Calculated properties

Cl5 Hg7 In1 S6 (space group #2), at the r2SCAN+rVV10 geometry by G₀W₀@PBE => calculated E_gap 2.6 eV; vs experiment: Cl5 Hg7 In1 S6 (triclinic): band gap 2.54 eV
Bi1 Cl1 O2 Pb1 (space group #63), structure from r2SCAN relaxation by G₀W₀@PBE => calculated E_gap 3.3 eV; vs experiment: optical gap 2.45 eV (at an unstated temperature, by diffuse reflectance, on a powder)
Rb2CuCl4 (space group Cmce) by PBE0 => calculated E_gap 3.5 eV
rhombohedral KIO3 (space group R3m) by HSE06, corrected for spin-orbit coupling => calculated E_gap 3.7 eV; vs experiment: KIO3 (P1): optical gap 4.02 eV (single crystal, 298 K, optical absorption edge)
Ca4Al6WO16 (space group I-43m) by MS2 => calculated E_gap 4.2 eV
delta-Y2S3 (space group P21/m), on the r2SCAN structure by G₀W₀@PBE => calculated E_gap 2.7 eV; vs experiment: band gap 2.58 eV (monoclinic)
LuN (space group Fm-3m) by DFT (r2SCAN) => calculated E_gap 0.2 eV; vs experiment: band gap 1.6 eV (rock-salt)
orthorhombic Cu₂CdGeS₄, structure from r2SCAN relaxation by HSE06 with spin-orbit coupling => calculated E_gap 1.7 eV; vs experiment: band gap 2.05 eV (orthorhombic)
Sm2O3 (space group C2/m) by r²SCANh (remark: 4f levels left out) => calculated E_gap 5.1 eV; vs experiment: Sm2O3 (B-form, C2/m): optical gap 5.04 eV (film, 298 K, UV absorption edge)
Ge1 Li2 Pb1 S4 (space group #121) by vdW-DF3-opt2 => calculated E_gap 2.2 eV; vs experiment: band gap 2.41 eV
trigonal Cs₃Bi₂Br₉, at the r2SCAN+rVV10 geometry by G₀W₀@HSE06 => calculated E_gap 4.2 eV; vs experiment: optical gap 2.62 eV (powder, absorption edge)
diamond-cubic Ge (space group Fd-3m), on the r2SCAN structure by G₀W₀@r²SCAN => calculated E_gap 0.9 eV
calcite-type VBO₃ (space group #167), structure from r2SCAN with a Hubbard U correction by PBE0 => calculated E_gap 3.6 eV
antifluorite K₂Te by DFT (LDA) => calculated E_gap 2.1 eV
Ba3ZnSb2O9 (space group P63/mmc) by B3LYP => calculated E_gap 4.1 eV
tolbachite (CuCl₂) by DFT (PBE) => calculated E_gap 0.7 eV